{"formula": "α-Sn", "sg": "Fd-3m", "case": "-1.5% (001) biaxial strain", "experimental value": "Sn (diamond cubic (alpha-Sn), Fd-3m): highest zone-centre phonon 198 cm⁻¹ (film, 300 K, Raman spectroscopy)", "xc": "PET-OMat-S (machine-learned potential)", "remark": "without LO-TO splitting", "highest-frequency Γ mode without LO–TO splitting [cm^-1]": 183}
{"formula": "TaSiC2", "sg": "P3m1", "xc": "MACE-MPA-0 (machine-learned potential)", "bulk modulus B0 [GPa]": 191}